Simulation summary

LaNiSn [C2/m, monoclinic] by DFT (r2SCAN) -> plasma frequency ωp 3.38 eV, root-mean-square Fermi velocity 3.81 ×10⁵ m/s, ρλ 17.6 ×10⁻¹⁶ Ω m², lowest Drude plasma frequency 3.25 eV, Drude plasma energy (maximum over directions) 3.55 eV, figure of merit ρλ along the optimal transport axis 15.7 ×10⁻¹⁶ Ω m²
NaAuCl₆ [C2/m, monoclinic] by r²SCAN+rVV10 -> in-plane electron effective mass 3.4 m_e, electron DOS effective mass 8.0 m_e, effective density of states in the conduction band at 300 K 5.7e+20 per cm³, energy separation to the next conduction band 0.13 eV, mh 3.1 m_e, intralayer hole effective mass 7.2 m_e
LaCu₂In [Pmma, orthorhombic] by DFT (r2SCAN) -> average volume per atom 21 Å³ per atom; vs measured: LaCu2In (Fm-3m): volume = 20.04 Å³/atom (diffraction)
La₃ReO₈ [Cmcm, orthorhombic] by DFT (r2SCAN) -> ΔEf -3.1 eV atom⁻¹